Simulation summary

ordered RuGe0.25Si0.75 (R3, #146) / r²SCAN (remark: doubtful: the gap is so narrow that the bands may be inverted) / direction-averaged hole mass mh (harmonic mean): 1.307 m_0
orthorhombic La2O5Ti, uniaxial strain ε = +1.6% along [100] / GGA-PBEsol / volume per atom: 15.3 A^3/atom; vs observed: unstrained La2O5Ti (Pnma): volume 15.32 Å³/atom (diffraction)
Al2CoNb (P4/mmm, #123), AFM, alternating (100) planes / GGA-PBEsol / density of states within about 0.4 eV of the Fermi energy: 0.800 states/eV per atom / maximum spin magnetic moment on a single atom: 0.393 μB / ΔE vs. the FM-initialized calculation: 0.69 meV per Co atom
AgAuCl6CsRb (F-43m, #216) / r²SCAN / ρ: 4.553 g/cm^3 / mean nearest-neighbour distance: 2.755 Å / cell length a: 10.24 Å / Au-site bond length averaged over the 6 nearest neighbours: 2.532 Å